First-principles data

| compound | space group | case | theory | remark | result | experiment |
|---|---|---|---|---|---|---|
| ordered Sr₀.₅Ca₁.₅IrAgN | Fmmm | - | vdW-DF2 | - | lowest optical phonon at the zone centre (negative if imaginary) 33.64 cm⁻¹ | - |
| Ga₇N₂P₂As₃ | R3m | - | PET-MAD-S 1.6 (machine-learned potential) | - | formation energy -0.27 eV per atom | - |
| SnInFe₆ | P4/mmm | - | PBEsol | - | net magnetic moment 1.61 μB per atom | - |
| Au₅Ag₅Pt₂ | Pmmm | - | vdW-DF-C09 | - | density of states within about 0.4 eV of the Fermi level 0.377 states/eV per atom | - |
| NiCo₂Ta | I4̄m2 | shear strain of +1.5% between the [100] and [001] directions | r2SCAN | - | net magnetic moment 0.52 μB per atom | - |
| Cu₂Ca₂BaSi₂ | R3̄m | - | r2SCAN | - | volume 26.7 Å³ per atom | - |
| K₂BeSiTeSe₃ | P1 | - | r2SCAN | doubtful: it includes the strain energy of another functional's geometry | formation energy -0.94 eV per atom | - |
| Hf₃TeSeS₄ | - | freestanding sheet | LDA | - | electron affinity 5.27 eV | - |
| Pd₄Co₂FeMn | Pmm2 | in the unit cell of MnFeCo₂Ni₄ | r2SCAN | - | density of states within about 0.2 eV of the Fermi level 0.521 states/eV per atom; spin polarisation near the Fermi level -32.46 %; largest spin moment on one atom 3.593 μB | - |
| ordered W₀.₅Mo₀.₅Pt | Cmmm | - | HSE06 | - | density of states within about 0.2 eV of the Fermi level 0.562 states/eV per atom; mean Fermi velocity 5.370 10⁵ m/s | - |
| Ge₂Sn₃C₃ | Pm | - | PBEsol | - | calculated band gap 0.00 eV | - |
| CrW₂ZrN₂ | P4mm | - | MACE-MPA-0 (machine-learned potential) | - | lowest optical phonon at the zone centre (negative if imaginary) 72.34 cm⁻¹ | - |
| SrKCO₃F | P6̄m2 | biaxially strained by -3% in the (0001) plane | PBEsol | - | energy relative to the unstrained cell 13.19 meV/atom; mean in-plane stress, positive in tension -4.418 GPa | - |
| C₆H₆Al₂F₂O₄ | P1̄ | - | HSE06+D3 | - | volume 10.5 Å³ per atom | - |
| Nb₃B₂ | P4/mbm | +3% axial strain along [110] at fixed cross-section | OFR2 | - | density of states within about 0.2 eV of the Fermi level 0.278 states/eV per atom | - |
| Mg₃TeSe₂ | Immm | - | r2SCAN | - | density 4.435 g/cm³; mean distance to the nearest neighbour 2.738 Å; lattice constant a 3.973 Å; lattice constant b 5.651 Å; lattice constant c 11.96 Å; mean distance from the Te site to its 6 nearest neighbours 2.900 Å | - |
| AlGa₆Mg | P4/mmm | external pressure of 10 GPa | PBEsol | - | volume 15.4 Å³ per atom | - |
| GaAl2BN4 | Imm2 | - | PBEsol | - | volume 9.8 Å³ per atom | - |
| AlCo₆ | R3̄ | - | SevenNet-l3i5 (machine-learned potential) | - | volume 11.4 Å³ per atom | - |
| ordered Mg₀.₂₅Hg₀.₂₅Zn₀.₅Se₀.₅S₀.₅ | Cm | - | PBEsol | - | shear modulus (Hill average) 20.90 GPa; Young's modulus (Hill average) 56.16 GPa; Poisson's ratio (Hill average) 0.344; longitudinal speed of sound in a polycrystal 4.108 km/s; transverse speed of sound in a polycrystal 2.005 km/s | - |
| Ga₃Co₂Mn | P4/mmm | external pressure of 4 GPa | rSCAN | - | calculated band gap 0.00 eV | - |
| HfPd6Ag | Cmmm | Cmmm order | PBEsol | doubtful: it relaxed to a cell whose proportions differ from the given one's by over 8% | density of states within about 0.4 eV of the Fermi level 0.830 states/eV per atom; energy relative to the P4/mmm order 23.21 meV/atom | - |
| CuLa₃ | Pnma | biaxially strained by +0.75% in the (001) plane | PBEsol | - | density of states within about 0.4 eV of the Fermi level 1.309 states/eV per atom; energy relative to the unstrained cell 0.573 meV/atom; mean in-plane stress, positive in tension 0.435 GPa | - |
| MgBi2O6 | P42/mnm | +2% biaxial strain in the (001) plane, other dimensions held | r2SCAN | - | calculated band gap 0.00 eV | unstrained MgBi2O6 (P42/mnm): band gap 1.8 eV (powder, optical band gap) |